When Ag3GeF7 (#160) (-3% uniaxial strain parallel to [11-20]) is calculated with GW (G₀W₀@HSE06), the theoretical energy gap is 3.9 eV.

When BaZrPbO5 (#15) is calculated with r2SCAN, the theoretical energy gap is 1.6 eV.

We ran HSE06 on Zr4AsSe5 (#12) (biaxial ε∥ = +2.4%, (001) plane) and found that its theoretical energy gap is 0.0 eV.

When WRh2Al (#123) (under biaxial strain of +2% in the (100) plane, other dimensions fixed) is calculated with LDA, the theoretical energy gap is 0.0 eV.

When Cu3Ga (Pm-3m) is calculated with PBEsol, the theoretical energy gap is 0.0 eV.

We ran r2SCAN on Hf2SnSSe5 (#156) and found that its theoretical energy gap is 0.7 eV.

We ran HSE06 on indium disilicate (#11) and found that its theoretical energy gap is 4.2 eV.

When Cu2MnGeS4 (#121) (biaxial ε∥ = -1%, (001) plane) is calculated with r2SCAN, the theoretical energy gap is 0.6 eV. In experiments on Cu2MnGeS4 (Pmn21), the optical gap is 2.21 eV (from a fit that takes the gap as direct, at an unstated temperature, by diffuse reflectance, on a powder).